Computed values

HSE06@PBE run on ZnCdSSe (space group P3m1), (0001) plane strained biaxially by -1.2% finished: calculated E_g^dir = 2.010 eV [experiment: Cd0.5Zn0.5S0.5Se0.5 (wurtzite, P63mc): band gap 2.43 eV (film, 300 K, optical transmission)]
HSE06 hybrid DFT run on β-mercury(II) sulfide (space group F-43m) finished: calculated E_g^dir = 0.377 eV [experiment: HgS (F-43m): optical gap 0.54 eV (film, absorption edge from transmission and reflection)]
HSE06@PBE run on InGaAl2Se6 (space group Cm), -1.2% biaxial strain in the (001) plane finished: calculated E_g^dir = 2.097 eV
HSE06@PBE run on SnS2 (stannic sulfide) (space group Fd-3m) finished: calculated E_g^dir = 2.093 eV [experiment: SnS2 (CdI2 type, P-3m1): smallest direct gap 2.88 eV (single crystal, forbidden direct transitions, optical absorption)]
HSE06@PBE run on In3GaSe4, sheet, +1% biaxial strain in its plane finished: calculated E_g^dir = 2.336 eV
DFT (PBEsol) run on CuYTe2 (space group P3m1), (10-10) plane strained biaxially by +2.4% finished: calculated E_g^dir = 1.102 eV
r2SCAN+rVV10 run on Ti2ZrPb3O9 (space group Cmm2), +4.5% shear, axes [010] and [100] finished: calculated E_g^dir = 3.204 eV
HSE06@PBE run on AlGaN2 (space group P3m1), ε_[1-100] = -0.5%, uniaxial finished: calculated E_g^dir = 4.209 eV
DFT-LDA run on rutile titanium(IV) oxide, under an applied pressure of 6 GPa finished: calculated E_g^dir = 1.794 eV [experiment: TiO2 (rutile, P42/mnm) at ambient pressure: smallest direct gap 3.2 eV]
DFT-LDA run on NbTaLi2O6 (space group R3) finished: calculated E_g^dir = 3.388 eV
HSE06@PBE run on Al4GaInN6 (space group Cm), (100) plane strained biaxially by +1.6% finished: calculated E_g^dir = 3.652 eV
TPSS run on AlSc3N4 (space group Pmmm) finished: calculated E_g^dir = 0.389 eV
HSE06@PBE run on Ga4TeSeS2, nanosheet finished: calculated E_g^dir = 2.148 eV
HSE06@PBE run on SnGe2O6 (space group C222), at 2.5 GPa finished: calculated E_g^dir = 4.571 eV
HSE06+D3(BJ)-ATM run on HfTi3O8 (space group C2/m), +1.6% uniaxial strain along [001], other dimensions held finished: calculated E_g^dir = 3.439 eV
PBE+D3 run on ZnTe (space group P63mc) finished: calculated E_g^dir = 1.275 eV [experiment: ZnTe (sphalerite, F-43m): band gap 2.25 eV (at Γ)]